{"formula": "WC-type VC", "xc": "HLE17", "magnetization M [μB per atom]": 0.47}
{"formula": "CrTiHf₂N₄", "sg": "No. 74", "xc": "BEEF-vdW", "magnetization M [μB per atom]": 0.18}
{"formula": "AlFe₃", "sg": "No. 225", "case": "uniaxial [110] strain of -0.75%", "xc": "MS-B86bl", "remark": "doubtful: the cells may differ in a second way, such as a distortion that only some of them made, so their differences needn't come from the stated change", "magnetization M [μB per atom]": 1.72, "lab value": "unstrained AlFe3 (Fm-3m): saturation moment per atom 1.3 μB"}
{"formula": "Hf5MoCo4", "sg": "P4/mmm", "xc": "MS-PBEl", "magnetization M [μB per atom]": 0.35}
{"formula": "H4MnAs3NS6", "sg": "R3", "xc": "TASK", "magnetization M [μB per atom]": 0.33}
{"formula": "Ni₄Ca₃Sr", "sg": "No. 156", "xc": "BLYP", "magnetization M [μB per atom]": 0.05}
{"formula": "Co₂La", "sg": "No. 227", "case": "ferromagnetically ordered", "xc": "OFR2", "remark": "doubtful", "magnetization M [μB per atom]": 0.40}
{"formula": "PtCo₂Fe₃", "sg": "No. 164", "xc": "AM05", "magnetization M [μB per atom]": 2.15}
{"formula": "Ca2MgCo2", "sg": "Immm", "case": "on the lattice of Ca2MgRh2", "xc": "DFT (LDA)", "magnetization M [μB per atom]": 0.24}
{"formula": "Fe3GeO4", "sg": "I-42m", "case": "at 3 GPa", "xc": "DFT (r2SCAN)", "remark": "not the ground state", "magnetization M [μB per atom]": 1.50}
{"formula": "FeRbI₃", "sg": "No. 194", "case": "magnetic configuration: parallel", "xc": "DFT (LDA)", "magnetization M [μB per atom]": 0.80}
{"formula": "RhCo₂PdO₆", "sg": "No. 146", "case": "R3 chemical order, 100% hetero-pairs", "xc": "DFT-PBEsol", "magnetization M [μB per atom]": 0.10}
{"formula": "FeY₂C", "sg": "No. 71", "case": "ferromagnetically ordered", "xc": "DFT (r2SCAN)", "magnetization M [μB per atom]": 0.43}
{"formula": "Pt₃Co", "sg": "No. 221", "case": "↑↑↓↓ spin order", "xc": "DFT-PBEsol", "magnetization M [μB per atom]": 0.00, "lab value": "Co0.25Pt0.75 (Pm-3m): saturation moment per atom 0.7 μB"}
{"formula": "FeNi₃", "sg": "No. 139", "case": "at the lattice parameters of Ni₃Sn", "xc": "DFT-PBEsol", "magnetization M [μB per atom]": 1.21, "lab value": "unstrained FeNi3 (Cu3Au type, Pm-3m): saturation moment per atom 1.2 μB (0 K, ordered state)"}
{"formula": "TiMnFe2Ir2Al2", "sg": "P-4m2", "case": "P-4m2 order with 100% unlike pairs", "xc": "DFT-PBEsol", "magnetization M [μB per atom]": 0.38}
{"formula": "Tl2MnSnTe4", "sg": "I-42m", "xc": "hybrid DFT (HSE06)", "magnetization M [μB per atom]": 0.00}
{"formula": "V₄SnCGe₄", "sg": "No. 119", "case": "at the lattice parameters of SnSi₄CGe₄", "xc": "BEEF-vdW", "magnetization M [μB per atom]": 0.34}
{"formula": "VHf2SeS5", "sg": "Cm", "case": "at 2 GPa", "xc": "r2SCAN-L", "magnetization M [μB per atom]": 0.11}
{"formula": "Ni₅PtPdCo₂", "sg": "No. 2", "case": "P1̄ chemical order, 0% hetero-pairs", "xc": "DFT (r2SCAN)", "magnetization M [μB per atom]": 0.94}
{"formula": "AlIr₆Fe", "sg": "No. 123", "case": "magnetic configuration: parallel", "xc": "DFT (LDA)", "remark": "doubtful", "magnetization M [μB per atom]": 0.24}
{"formula": "TaCrCa₂O₆", "sg": "No. 12", "xc": "DFT-PBEsol", "magnetization M [μB per atom]": 0.30}
{"formula": "Co2Al3", "sg": "I4/mmm", "case": "at 3 GPa", "xc": "DFT (r2SCAN)", "magnetization M [μB per atom]": 0.23}
{"formula": "IrZrSr₂O₆", "sg": "No. 12", "xc": "DFT (r2SCAN)", "magnetization M [μB per atom]": 0.10}
{"formula": "AlRhCo", "sg": "No. 216", "case": "at the lattice parameters of CoCuAl", "xc": "DFT (LDA)", "magnetization M [μB per atom]": 0.60}
{"formula": "Co₃FeSc₂", "sg": "No. 166", "case": "(0001) in-plane biaxial strain of +0.8%", "xc": "DFT-PBEsol", "remark": "doubtful", "magnetization M [μB per atom]": 0.60}
{"formula": "VNb₃O₈", "sg": "No. 47", "case": "uniaxial [100] strain of -2.4%", "xc": "DFT (r2SCAN)", "magnetization M [μB per atom]": 0.23}
{"formula": "ReMoTiS₆", "sg": "No. 156", "case": "at the lattice parameters of TiMoReSe₆", "xc": "DFT (LDA)", "remark": "doubtful", "magnetization M [μB per atom]": 0.00}
{"formula": "V₄O₉", "sg": "No. 62", "case": "uniaxial [010] strain of +1.5%", "xc": "DFT-PBEsol", "magnetization M [μB per atom]": 0.14}
{"formula": "VNi2Te6", "sg": "C2/m", "xc": "HSE12s", "magnetization M [μB per atom]": 0.23}
{"formula": "MoV₂Se₂Te₄", "sg": "No. 156", "xc": "rev-vdW-DF2", "magnetization M [μB per atom]": 0.18}
{"formula": "RuAu₃F₇", "sg": "No. 44", "xc": "DFT (r2SCAN)", "magnetization M [μB per atom]": 0.23}